{"formula": "HfAgNiCu", "sg": "Pmmm, No. 47", "case": "keeping the HfRhNiCu lattice", "xc": "LDA (VWN)", "magnetic moment [μ_B/atom]": 0.00}
{"formula": "L10 IrMn", "sg": "P4/mmm", "xc": "rSCAN", "magnetic moment [μ_B/atom]": 0.00}
{"formula": "FeNbF6", "sg": "Fm-3m, No. 225", "case": "under biaxial strain of -1% in the (001) plane", "xc": "DFT (PBEsol)", "magnetic moment [μ_B/atom]": 0.38}
{"formula": "cubic perovskite SrFeO3", "xc": "TPSS", "magnetic moment [μ_B/atom]": 0.70, "measured": "saturation moment per atom 0.7 μB (in a saturating field, 4 K, pulsed-field magnetization along [111])"}
{"formula": "Sr2CuAgF8", "sg": "Fmmm, No. 69", "xc": "HSEsol", "magnetic moment [μ_B/atom]": 0.17}
{"formula": "BaEu4Sc", "sg": "P4/mmm, No. 123", "xc": "DFT (r2SCAN)", "magnetic moment [μ_B/atom]": 5.19}
{"formula": "Fe2IrAu", "sg": "C2/m, No. 12", "xc": "MS-B86bl", "magnetic moment [μ_B/atom]": 1.73}
{"formula": "cubic MnZrF6", "case": "under biaxial strain of +0.5% in the (001) plane", "xc": "hybrid DFT (HSE06)", "magnetic moment [μ_B/atom]": 0.62}
{"formula": "NaMnSb", "sg": "P4/nmm, No. 129", "case": "uniaxial [100] strain of -1.5%, laterally clamped", "xc": "hybrid DFT (HSE06)", "magnetic moment [μ_B/atom]": 0.00}
{"formula": "Y3FeZn2", "sg": "P4/mmm, No. 123", "xc": "hybrid DFT (HSE06)", "remark": "doubtful: the cell isn't fully relaxed", "magnetic moment [μ_B/atom]": 0.27}
{"formula": "VWS2Te2", "sg": "P3m1, No. 156", "xc": "vdW-DF-cx+SOC", "magnetic moment [μ_B/atom]": 0.12}
{"formula": "Ruddlesden-Popper Sr3Fe2O6", "xc": "HISS", "remark": "not the ground state", "magnetic moment [μ_B/atom]": 0.91}
{"formula": "TaVPt6", "sg": "Cmmm, No. 65", "xc": "DFT (LDA)", "magnetic moment [μ_B/atom]": 0.03}
{"formula": "HfMnAu4", "sg": "C2/m, No. 12", "case": "+4.5% shear, axes [010] and [100]", "xc": "OFR2", "magnetic moment [μ_B/atom]": 0.72}
{"formula": "Sr2Mn3As2O2", "sg": "I-4m2, No. 119", "xc": "HISS", "magnetic moment [μ_B/atom]": 0.56}
{"formula": "NbVAu2Al2", "sg": "C2/m, No. 12", "xc": "DFT (LDA)", "magnetic moment [μ_B/atom]": 0.25}
{"formula": "Ti3VW2Rh3Ga3", "sg": "Imm2, No. 44", "xc": "HISS", "remark": "not the ground state", "magnetic moment [μ_B/atom]": 0.57}
{"formula": "VSeBr", "sg": "P21/m, No. 11", "xc": "MN15-L", "magnetic moment [μ_B/atom]": 0.67}
{"formula": "Mn2FeSn", "sg": "F-43m", "xc": "hybrid DFT (HSE06)", "magnetic moment [μ_B/atom]": 2.84, "measured": "Mn2FeSn (alloy, P63/mmc): saturation moment per atom 1.045 μB (5 K, neutron powder diffraction)"}
{"formula": "Co2FeSi", "sg": "Fm-3m", "case": "+1.5% biaxial strain in the (001) plane", "xc": "r2SCAN+SOC", "magnetic moment [μ_B/atom]": 1.50, "measured": "unstrained Co2FeSi (L2_1, Fm-3m): saturation moment per atom 1.5 μB (ordered bulk samples)"}
{"formula": "MnZn12", "sg": "Im-3, No. 204", "case": "keeping the MnAl12 lattice", "xc": "hybrid DFT (HSE06)", "magnetic moment [μ_B/atom]": 0.30}
{"formula": "HfZrTiMnAl3", "sg": "P3m1", "xc": "mBEEF", "remark": "doubtful", "magnetic moment [μ_B/atom]": 0.30}
{"formula": "Dy2CN2O2", "sg": "P-3m1, No. 164", "case": "keeping the La2CN2O2 lattice", "xc": "MS0", "magnetic moment [μ_B/atom]": 1.43}
{"formula": "CoCuAl2", "sg": "P4/mmm, No. 123", "xc": "LDA+SOC", "magnetic moment [μ_B/atom]": 0.00}